When electron carriers in La4O4SSe2 [Amm2] is calculated with r2SCAN + spin-orbit coupling, the 600 K Seebeck coefficient when doped to 1e+18 carriers per cubic centimeter is -599 μV/K, the 600 K Seebeck coefficient when doped to 1e+19 carriers per cubic centimeter is -403 μV/K, the 600 K Seebeck coefficient when doped to 1e+20 carriers per cubic centimeter is -219 μV/K and the 600 K Seebeck coefficient when doped to 1e+21 carriers per cubic centimeter is -76 μV/K.

We ran r2SCAN and HSE06 on Ca2N2S [C2/c] and found that its highest polar LO phonon frequency is 442 cm⁻¹.

When positive charge carriers (holes) in BiInS2 [C2/m] is calculated with r2SCAN + spin-orbit coupling (remark: The undoped crystal's own electrons and holes change the coefficient by 10 μV/K or more up to 10²⁰ per cm³ at 300 K, up to 10²⁰ at 600 K and up to 10²⁰ at 900 K, and the second set's often at heavier doping and lower temperature too. Those values hang on the overlap, and on giving electrons and holes the same relaxation time. r2SCAN can close a real gap. HSE06 gives these bands no gap), the 600 K Seebeck coefficient when doped to 1e+18 carriers per cubic centimeter is 20 μV/K, the 600 K Seebeck coefficient when doped to 1e+19 carriers per cubic centimeter is 21 μV/K, the 600 K Seebeck coefficient when doped to 1e+20 carriers per cubic centimeter is 27 μV/K and the 600 K Seebeck coefficient when doped to 1e+21 carriers per cubic centimeter is 15 μV/K.

When CN3Ti4 [P2/c] is calculated with PBEsol, the critical temperature for superconductivity with Coulomb parameter μ* = 0.10 is 5.4 K and the critical temperature for superconductivity with Coulomb parameter μ* = 0.16 is 1.6 K.

We ran HSE06 + spin-orbit coupling on electron carriers in Ca2Nb2O7 [Cmc21] and found that its maximum power factor divided by relaxation time at 300 K is 11 ×10¹⁰ W/(m K² s), its maximum power factor divided by relaxation time at 600 K is 23 ×10¹⁰ W/(m K² s) and its maximum power factor divided by relaxation time at 900 K is 31 ×10¹⁰ W/(m K² s).

We ran HSE06 + spin-orbit coupling on electron carriers in CuGeNO [Pmc21] and found that its highest power factor normalised by the relaxation time at 300 K with a Seebeck coefficient of magnitude no less than 100 microvolts per K is 3.0 ×10¹⁰ W/(m K² s), its highest power factor normalised by the relaxation time at 600 K with a Seebeck coefficient of magnitude no less than 100 microvolts per K is 10 ×10¹⁰ W/(m K² s) and its highest power factor normalised by the relaxation time at 900 K with a Seebeck coefficient of magnitude no less than 100 microvolts per K is 37 ×10¹⁰ W/(m K² s).

We ran r2SCAN on LiSr2SiO4F [P21/m] (remark: without LO-TO splitting) and found that its top zone-centre optical mode is 985 cm⁻¹.

When ErP2Se6Tl [P21] is calculated with r2SCAN+rVV10 and r2SCAN, the highest electromechanical coupling k² in the thickness-shear mode is 0.5 %, the highest e_31,f under substrate clamping is 0.12 C/m² and the maximum thin-film energy harvesting figure of merit is 0.13 GPa.

When BaO3Zr [I4/mcm] is calculated with r2SCAN, the averaged Ba self-IFC is 91 N/m, the averaged Zr self-IFC is 342 N/m and the averaged O self-IFC is 154 N/m.

We ran r2SCAN+U on CoIrO6Pt [P-31c] and found that its phonon band centre is 380 cm⁻¹, its Θ_D from the first moment of the phonon DOS is 728 K, its largest phonon band gap is 100 cm⁻¹, its zero-point energy is 70.6 meV per atom and its gravimetric heat capacity at constant volume (298 K) is 0.306 J/g·K.

In experiments on InO3Y (P63cm), the static permittivity is 10 (295 K, impedance spectroscopy). We ran r2SCAN on hexagonal InO3Y [P63cm] and found that its orientationally averaged static dielectric constant ε(0) is 12.5, its mean polar optical phonon energy is 67 meV and its ⟨ħω_ph⟩ is 40 meV.

When positive charge carriers (holes) in As2S2Se [P21/c] is calculated with r2SCAN + spin-orbit coupling (remark: The undoped crystal's own electrons and holes change the coefficient by 10 μV/K or more up to 10¹⁸ per cm³ at 900 K, and the second set's often at heavier doping and lower temperature too. Those values hang on the gap, and on giving electrons and holes the same relaxation time. r2SCAN usually makes a gap too narrow. HSE06 gives these bands a gap of 1.80 eV), the 900 K Seebeck coefficient when doped to 1e+18 carriers per cubic centimeter is 707 μV/K, the 900 K Seebeck coefficient when doped to 1e+19 carriers per cubic centimeter is 521 μV/K, the 900 K Seebeck coefficient when doped to 1e+20 carriers per cubic centimeter is 325 μV/K and the 900 K Seebeck coefficient when doped to 1e+21 carriers per cubic centimeter is 145 μV/K.